chalcopyrite CuGaTe2: theory against experiment

Debye temperature: experiment: 229 K (from elastic constants, from speeds of sound); 226.2 K (extrapolated to 0 K); 183 K (chalcopyrite) | calculated: r2SCAN, from the elastic constants 238 K; PET-OMAD-S (machine-learned potential) 215.1 K; WC 230.4 K; r2SCAN+rVV10 241 K; PET-MAD-S 1.6 (machine-learned potential) 223.6 K; r²SCAN 239.9 K; PBEsol 233.4 K; r2SCAN+rVV10, from the elastic constants 238 K